DFT results

Ba<sub>3</sub>Rh<sub>2</sub>O<sub>7</sub> [I4/mmm, No. 139] by r2SCAN -> computed energy gap 0.00 eV
HfFe<sub>6</sub>P<sub>4</sub> [P-6m2, No. 187] by r2SCAN -> average volume per atom 11.8 Å^3/atom
MnBrCl [P2<sub>1</sub>2<sub>1</sub>2<sub>1</sub>, No. 19] by r2SCAN+U+rVV10 -> crystal density 3.88 g cm⁻³, energy relative to competing phases 31 meV per atom
RuV(BO<sub>3</sub>)<sub>2</sub> [R-3, No. 148] by r2SCAN+U -> average volume per atom 9.1 Å^3/atom
Sc<sub>2</sub>AlTe<sub>2</sub>Br<sub>5</sub> [C2/m, No. 12] by r2SCAN+D4 (remark: the crystal is unstable) -> reaction energy for loss of bromine as a solid 0.20 eV atom⁻¹
CaC<sub>3</sub> [Immm, No. 71] by r2SCAN -> formation energy from the elements 0.02 eV atom⁻¹
Na<sub>2</sub>SrSbH [P4/mbm, No. 127] by HSE06 -> computed energy gap 0.85 eV
Rb<sub>2</sub>IBr [R-3m, No. 166] by r2SCAN+rVV10 -> magnetic moment per atom 0.00 Bohr magnetons per atom
Fe3Pd4Te [I4/mmm] by a learned potential, on a structure that the potential relaxed and DFT didn't -> mean atomic volume of the structure optimised with a machine-learned potential and not with DFT 14.76 Å^3/atom, formation energy from a machine-learning potential on its own relaxed structure without DFT relaxation -0.045 eV atom⁻¹, ML-potential decomposition energy (negative if stable, structure relaxed by the potential and not by DFT) 160 meV per atom
LiAgS [Cmme] by r2SCAN -> average volume per atom 18.1 Å^3/atom
RbKBe<sub>2</sub>As<sub>2</sub> [P-3m1, No. 164] by HSE06 -> computed energy gap 1.56 eV
BaS<sub>3</sub> (barium trisulfide) [P2<sub>1</sub>2<sub>1</sub>2, No. 18] by r2SCAN+rVV10 -> average volume per atom 26.5 Å^3/atom [experimental value: volume = 24.16 Å³/atom (diffraction)]
MnO₄W [#13] by r2SCAN+U -> formation energy from the elements -2.25 eV atom⁻¹ [experimental value: formation enthalpy = -1305 kJ/mol, or -2.254 eV/atom (monoclinic, 298 K)]
SrTi<sub>2</sub>O<sub>5</sub> [Pmmn, No. 59] by r2SCAN -> formation energy from the elements -3.39 eV atom⁻¹
YOsCl [P4/nmm, No. 129] by PBE -> crystal density 7.35 g cm⁻³, energy relative to competing phases 316 meV per atom, cohesive energy of the solid 5.58 eV atom⁻¹, density of states at the Fermi level 1.01 per eV per atom
LiThON [R-3m, No. 166] by r2SCAN -> average volume per atom 13.8 Å^3/atom